Formula & Space group & Case & experiment & Functional & Remark & Result \\
\hline
Cr2F3Cl3 & - & two-dimensional crystal, +0.8% in-plane uniaxial strain perpendicular to the shortest lattice vector & - & PBE & doubtful & electron affinity 4.58 eV \\
lithium tantalate & C2/c & - & LiTaO3 (R3c): volume = 10.56 Å³/atom (diffraction) & PBE & - & cell volume per atom 12.4 Å³ per atom \\
lithium niobate & Amm2 & - & LiNbO3 (R3c): smallest direct gap = 4.3 eV (single crystal, 298 K, direct transition) & PBE & - & calculated min. direct gap 3.441 eV \\
niobium iron antimonide & F-43m & - & band gap = 0.51 eV (at an unstated temperature, from high-temperature transport measurements) & r2SCAN & - & calculated band gap E_g 0.75 eV \\
NiCo2Fe & P4/mmm & - & - & PBEsol & - & unscreened plasma frequency along c 6.338 eV; direction-averaged resistivity scaling figure of merit (ρ_0λ) 6.635 10⁻¹⁶ Ω m²; ab-plane ρ × λ 6.792 10⁻¹⁶ Ω m²; c-axis resistivity scaling figure of merit (ρ_0λ) 6.341 10⁻¹⁶ Ω m² \\
Sb3InO4Se2 & Amm2 & - & - & LDA & - & electronic DOS in a window of about ±0.2 eV centered on the Fermi energy 0.090 states/eV per atom \\
Pt3PdSiGe3 & Pm & - & - & PBE & - & cell volume per atom 16.6 Å³ per atom \\
IrRu3O8 & Cmmm & -2% (010) biaxial strain & - & r2SCAN & - & cell parameter a 6.411 Å; b-axis lattice constant 6.220 Å; lattice parameter c 6.138 Å; theoretical density 8.459 g/cm3; average nearest-neighbor distance 1.928 Å; shortest O–neighbor distance in the first coordination shell 1.898 Å \\
VTaSe5 & P2/m & - & - & SCAN & - & net magnetization 0.10 μB per atom \\
copper gallium telluride & I41/amd & - & - & r2SCAN & - & electronic DOS in a window of about ±0.2 eV centered on the Fermi energy 0.516 states/eV per atom; energy relative to the I-42d phase 256.5 meV atom⁻¹ \\
α-Ga4GeO8 & C2/m & +2% (010) biaxial strain & unstrained Ga4GeO8 (C2/m): volume = 10.84 Å³/atom (diffraction) & GFN1-xTB (tight binding) & - & cell volume per atom 11.8 Å³ per atom \\
tetraindium triselenide & Pnnm & +3.6% biaxial strain in (001), no Poisson relaxation & - & PET-OMAD-S (machine-learned potential) & - & E(ε) − E(0) 13.32 meV atom⁻¹; avg. in-plane stress (+ = tension) 1.974 GPa \\
YGe2TaO8 & I-4m2 & - & - & PBE & doubtful & calculated min. direct gap 3.555 eV \\
TiHfS2Se2 & - & two-dimensional crystal, uniaxial Δa/a_0 = +1.5% at fixed transverse dimensions, with a the shortest lattice vector & - & PET-OMAD-S (machine-learned potential) & - & E(ε) − E(0) 1.691 meV atom⁻¹; σ_2D (uniaxial, tensile positive) 0.986 N/m \\
K5AgSe3 & P-62m & -0.75% biaxial strain in the (0001) plane & - & PBEsol & - & out-of-plane strain ε_⊥ for the (0001) orientation 0.015 % \\
AuIn & P3m1 & -1% biaxial strain in the (0001) plane & unstrained AuIn (phase not stated): band gap = 0 eV (a metal, no gap) & PW91 & - & calculated band gap E_g 0.00 eV \\